Simulation summary

FePbRuZr in #216 | PBEsol | cell volume per atom: 16.2 Å3/atom
MgAg2Al2 in C2/m, at 1.5 GPa | r2SCAN+rVV10 | cell volume per atom: 16.9 Å3/atom
GePbSe8Sn2 in #10 | rVV10 | cell volume per atom: 25.8 Å3/atom
AlPtSr2 in #160, -1% uniaxial strain along [11-20] | HSE06 | cell volume per atom: 34.2 Å3/atom
CaYSeS in R3m | optB88-vdW | cell volume per atom: 23.4 Å3/atom
zinc-blende AlP in F-43m, +1.5% biaxial strain in the (111) plane | PBEsol | cell volume per atom: 20.9 Å3/atom
Al3MoTi2 in #10 | EAM (force field) | cell volume per atom: 17.5 Å3/atom
RbK2H2F in I4/mmm | PBEsol | cell volume per atom: 21.9 Å3/atom
Ti4NO in P2/m | MACE-MPA-0 (machine-learned potential) | cell volume per atom: 12.3 Å3/atom
ordered Cd0.5Hg0.5Se in #115 | OFR2 | cell volume per atom: 28.7 Å3/atom
ordered Hf0.5Ti0.5N in #141 | HSE06 | cell volume per atom: 10.6 Å3/atom
CrO8Sn2Ti in #71 | SOGGA | cell volume per atom: 11.0 Å3/atom
Mo2SeTe3 in Pm, -1.5% uniaxial strain along [100] | r2SCAN+D3(BJ) | cell volume per atom: 24.8 Å3/atom
Ga4HgLa2Pd2Zn in #21 | r2SCAN+SOC | cell volume per atom: 20.2 Å3/atom
MoSi2V3 in #42 | HSE06 | cell volume per atom: 13.3 Å3/atom
AlBY in #63 | r2SCAN+D3(BJ) | cell volume per atom: 17.4 Å3/atom
B2Ir3Lu in #191 | OFR2 | cell volume per atom: 13.2 Å3/atom
B20 NiSi in #198, -1% biaxial strain in the (001) plane | r2SCAN | cell volume per atom: 11.1 Å3/atom; vs observed: unstrained NiSi (Pnma): volume = 12.09 Å³/atom (diffraction)
ordered Mg0.5Zn0.5O in #65, at 1.5 GPa | PBEsol | cell volume per atom: 12.2 Å3/atom
NiSnF6 in R-3, at 5 GPa | HSE06 | cell volume per atom: 12.0 Å3/atom; vs observed: NiSnF6 (R-3) at ambient pressure: volume = 13.18 Å³/atom (diffraction)
YGaN2 in P-4m2, -0.5% uniaxial strain along [100] | PET-OMAD-S (machine-learned potential) | cell volume per atom: 14.4 Å3/atom
ordered W0.5Mo0.5Ge2 in #65 | r2SCAN | cell volume per atom: 15.0 Å3/atom
C6HfNb3Ta2 in #99 | r2SCAN | cell volume per atom: 11.4 Å3/atom
LaNiAl4Ge2 in R-3m, +1% biaxial strain in the (0001) plane | MACE-MPA-0 (machine-learned potential) | cell volume per atom: 20.0 Å3/atom
S2Se in #5 | r2SCAN+D3(BJ) | cell volume per atom: 25.6 Å3/atom
Zr3AgZn2 in P4mm | LDA (remark: doubtful: it relaxed to a cell whose proportions differ from the given one's by over 8%) | cell volume per atom: 17.7 Å3/atom
AgCa3 in #187 | MACE-MPA-0 (machine-learned potential) | cell volume per atom: 36.4 Å3/atom
PbSn7 in #215 | PBEsol | cell volume per atom: 35.7 Å3/atom
rutile IrO2, -1% uniaxial strain along [110] | LDA | cell volume per atom: 10.4 Å3/atom; vs observed: unstrained IrO2 (P42/mnm): volume = 10.68 Å³/atom (diffraction)
Al2O6PbSn in #38 | PBEsol | cell volume per atom: 11.3 Å3/atom
Nb2Si2Zr in #127 | r2SCAN | cell volume per atom: 16.7 Å3/atom
AgAs3Ti2 in #115 | LDA | cell volume per atom: 16.4 Å3/atom